DFT results

Q: What does DFT-LDA give for a (101) slab of tetragonal Nb-Sn compound NbSn2 [I4/mcm] (8.6 Å thin film)?
A: The workfunction is 4.39 eV.

Q: What does N12 give for a (001) slab of orthorhombic Mg-In-Ga compound Mg5In6Ga [Immm] (20.2 Å thin film)?
A: The workfunction is 3.67 eV.

Q: What does r²SCAN give for a (001) slab of tetragonal scandium titanium tin nitride Sc2Ti2Sn2N [I4/mmm] (14.7 Å thin film)?
A: The workfunction is 3.53 eV.

Task: estimate the GGA-PBEsol result for a (100) slab of monoclinic titanium tungsten oxide TiWO3 [C2/m] (10.4 Å thin film).
Answer: workfunction 4.21 eV

Task: estimate the GGA-PBEsol result for a (110) slab of tetragonal Nb-V-Au compound Nb2VAu [P4/mmm] (11.4 Å thin film).
Answer: workfunction 4.51 eV

Q: What does r²SCAN give for a (10-10) slab of hexagonal scandium manganese arsenide Sc6MnAs2 [P-62m] (18.7 Å thin film)?
A: The workfunction is 3.00 eV.

Task: estimate the r²SCAN+SOC result for the (100) surface of ZrAu2 [I4/mmm] (7.1 Å film).
Answer: workfunction 4.08 eV

Task: estimate the HSE12s result for a (001) surface slab of Ge1 Ni3 Si2 (~8 Å thick ({101} of the parent tetragonal lattice), outermost Ni replaced by Pt).
Answer: workfunction 4.93 eV

Q: What does optPBE-vdW give for a (001) film of Ir2In5 (about 11 Å thick, with La for the outermost In)?
A: The workfunction is 4.22 eV.

Q: What does GGA-PBEsol give for the (100) surface of URh2Ge2 [P4/nmm] (8.3 Å film) (remark: not the ground state)?
A: The workfunction is 4.32 eV.

Q: What does DFT-LDA give for a (10-10) slab of trigonal Co-Cu-Sn compound CoCuSn2 [P-3m1] (3.4 Å thin film)?
A: The workfunction is 4.49 eV.

Q: What does WC give for a (110) slab of gamma-FeSi2 (5.7 Å thin film)?
A: The workfunction is 4.83 eV.
In experiments on FeSi2 (Cmce), the work function is 4.7 eV (film, ultraviolet photoelectron spectroscopy).